MgSiO3 post-perovskite (Cmcm); r²SCAN+D4; theoretical widest gap near the Fermi level 6.066 eV; theoretical gap between filled and empty levels 6.066 eV [experiment: MgSiO3 (enstatite, Pbca): band gap 8.8 eV (300 K, normal-incidence specular reflectance)]
Au-Ag-Al compound Au3Ag3Al2 (P-62m), Hg_Au, sublattice concentration 1/9; r²SCAN+SOC; density of states within about 0.4 eV of the Fermi level 0.219 states/eV per atom
ordered Ba0.5Sr0.5Sn0.5Ge0.5N2 (I-4); AM05; formation energy -0.40 eV/atom
NbPd, (100) film, about 9 Å thick (on the ordered crystal's own axes), with V for the outermost Nb; HSE06 hybrid DFT; magnetic moment 0.44 μB/atom
KCr3O8 (potassium chromium oxide) (P-1), V_O^× (site 1 of 3), periodic cell with 36 atoms; r2SCAN meta-GGA; net spin moment of the cell 11 μB; largest spin moment on one atom 2.383 μB
NaMgSb (sodium magnesium antimonide) (P4/nmm), Ag_Mg, sublattice concentration 1/16; mBEEF (remark: doubtful: it includes the strain energy of another functional's geometry); substitution energy 1.04 eV
Cd4Zn2S3Te3 (Cm); PET-OMAD-S (machine-learned potential); volume 27.0 Å³/atom
Bi2SO6 (C2/c), (001) surface, 11.7 Å film; DFT (PBEsol); electron affinity 2.64 eV
Cs3HSe2O8 (C2/m); MACE-MPA-0 (machine-learned potential); volume 20.8 Å³/atom [experiment: Cs3HSe2O8 (P21/m): volume 18.88 Å³/atom (diffraction)]
CuIrGeS4 (Imma), V_Ge^×, 28-atom supercell, elemental reference states; r2SCAN meta-GGA; formation energy 3.52 eV
ScPd4As2 (scandium palladium arsenide) (P42/mnm), Si_As, sublattice concentration 1/8; r2SCAN meta-GGA; substitution energy -0.57 eV
Ta-V-Rh compound Ta3V3Rh2 (R32), v_Rh^×, 32-atom supercell, elemental reference states; r²SCAN+SOC; formation energy 5.13 eV
ordered MoS1.75Te0.25 (Cm); GFN1-xTB (tight binding) (remark: doubtful: it relaxed to a cell whose proportions differ from the given one's by over 8%); theoretical widest gap near the Fermi level 0.835 eV; theoretical gap between filled and empty levels 0.835 eV
CaY2Cu2Al7 (R-3m), Ga substituting for Al (6-fold site), 1 in 28; r2SCAN meta-GGA; substitution energy -0.05 eV
SrCuO6I (P312), (11-20) slab, 10.3 Å thick layer; HISS; ionization potential 8.29 eV
SrMgGe (Pnma), (001) surface, 4.2 Å film; r²SCAN+D3(BJ); theoretical smallest direct gap 0.478 eV
CoPt (P4/nmm), (110) surface, 7.6 Å film; r2SCAN meta-GGA; surface energy 2.22 J/m2
Bi2Se3 (bismuth selenide) (R-3c); DFT-LDA; theoretical widest gap near the Fermi level 0.684 eV; theoretical gap between filled and empty levels 0.684 eV [experiment: Bi2Se3 (trigonal layered, R-3m): band gap 0.2 eV (optical measurement)]
Sr2Fe2OS2F2 (I4/mmm), V_S^×, periodic cell with 36 atoms; DFT (PBEsol); mean outward shift of the defect site's first shell of neighbours 0.059 Å; largest shift of a host atom 0.389 Å
Na2AgCl3 (sodium silver chloride) (C2/m), Pb_Ag, sublattice concentration 1/5; DFT-LDA; theoretical widest gap near the Fermi level 2.564 eV; theoretical gap between filled and empty levels 0.000 eV
Mg2IrSi2 (magnesium iridium silicide) (P4/mbm), (100) slab, 9.3 Å thick layer; HSE06 hybrid DFT; density of states within about 0.2 eV of the Fermi level 0.330 states/eV per atom
BaSr8As6 (R-3); DFT (PBEsol) (remark: doubtful); static dielectric constant 18.3
Ba2CN2I2 (C2/m); HSE06 hybrid DFT; formation energy -1.39 eV/atom
Rb2NaRhBr6, (10-10) film, about 13 Å thick (on the ordered crystal's own axes), with Tl for the outermost Rb; DFT (PBEsol); mean distance to the nearest neighbour 2.683 Å; height between the outermost atoms 10.43 Å; distance from a replaced site to the nearest atom of the rest of the film 3.164 Å
CrFeSi (chromium iron silicide) (F-43m), (110) slab, 13.1 Å thick layer; HSE06 hybrid DFT (remark: doubtful: it includes the strain energy of another functional's geometry); surface energy 3.12 J/m2
ordered SnS0.2Te0.8 (R-3m), (11-20) slab, 4.4 Å thick layer; HSE06 hybrid DFT; theoretical smallest direct gap 1.389 eV
Pd-Ni-Zn compound Pd2Ni2Zn3 (R-3m), (001) slab, 12.0 Å thick layer; r2SCAN meta-GGA; theoretical band gap 0.00 eV
BaLaFeO4 (barium lanthanum iron oxide) (I4mm), (100) slab, 5.6 Å thick layer; DFT (PBEsol); density of states within about 0.2 eV of the Fermi level 0.398 states/eV per atom; spin polarisation near the Fermi level -66.33 %; largest spin moment on one atom 3.299 μB
Sc2Ir2O7 (scandium iridium oxide) (Fd-3m); DFT (PBEsol); density of states within about 0.4 eV of the Fermi level 0.499 states/eV per atom
Zn3InAlSe6 (R3); HSE06 hybrid DFT; theoretical widest gap near the Fermi level 2.297 eV; theoretical gap between filled and empty levels 2.297 eV
tetragonal rutile VO2, (100) slab, 4.5 Å thick layer; PBEsol+U; magnetic moment 0.33 μB/atom
PbN3Br (P21/m); DFT (PBEsol); lattice constant a 5.475 Å; lattice constant b 4.272 Å; lattice constant c 7.729 Å; density 6.159 g/cm³; mean distance to the nearest neighbour 1.868 Å; β of the conventional cell 101.0 °